Calculated properties

We ran r²SCAN+rVV10 on Cs$_4$TlBi$_3$ (space group P2$_1$/c, monoclinic) and found that its mean surface energy of the equilibrium shape is 0.25 J/m², its share of the equilibrium shape on its main form of face is 22 %, its flatness of the equilibrium shape is 1.217, its elongation of the equilibrium shape is 1.01, its sphericity of the equilibrium shape is 0.93 and its formation energy of a 5 nm particle is -0.369 eV per atom. We ran DFT (r2SCAN) on CaPdSn (space group Pnma, orthorhombic) and found that its formation energy is -0.8 eV per atom. We ran DFT (r2SCAN) on Ruddlesden–Popper NaPrTiO$_4$ and found that its formation energy is -3.2 eV per atom. We ran DFT (r2SCAN) on Fe$_9$CoAl$_4$ (space group R-3m, rhombohedral) and found that its volume is 12 Å³ per atom. When HfZr$_2$O$_6$ (space group Pnnm, orthorhombic) is calculated with DFT (r2SCAN), the magnetic moment is 0.0 μB per atom. When MnCu4In (space group P63mc) is calculated with DFT (r2SCAN), the largest atomic moment is 4.20 μB, the magnetisation is 0.60 T, the size of the spin polarisation at Fermi level is 33 % and the lead of parallel spins over the best other order is 50 meV per magnetic atom. In the lab, it shows an ordered moment of 4.5 μB (for Mn, at 22 K, by neutron diffraction). We ran DFT (r2SCAN) on MoNiP (space group P-62m, hexagonal) and found that its shear modulus is 101 GPa and its Young's modulus is 268 GPa. We ran the study of a defect (r²SCAN, against HSE06's band edges, with one trapped carrier's self-interaction removed) on In on Si's site in tetragonal SiS2 (space group I-42d) and found that its defect's formation energy in mid-gap, under the growth that favours it is 0.32 eV. We ran r²SCAN+rVV10 on Th$_3$As$_4$ (space group I-43d, cubic) and found that its shear modulus is 58 GPa and its Young's modulus is 146 GPa. When LiNbO3-type MgSnO$_3$ is calculated with DD-r²SCANH with spin-orbit coupling, the excess of the least direct gap over the band gap by DD-r2SCANH is 0.11 eV. When CaCu$_4$Al$_8$ (space group I4/mmm, tetragonal) is calculated with DFT (r2SCAN), the bulk modulus is 105 GPa. We ran band alignment (HSE06, as a correction to r²SCAN+rVV10) on the SnO (0 0 1) surface (space group Cmce, orthorhombic) and found that its margin for making hydrogen at pH 7 by HSE06 is 0.66 eV, its margin for making oxygen at pH 7 by HSE06 is -0.02 eV and its limiting margin for splitting neutral water by HSE06 at the most stable face is -0.02 eV.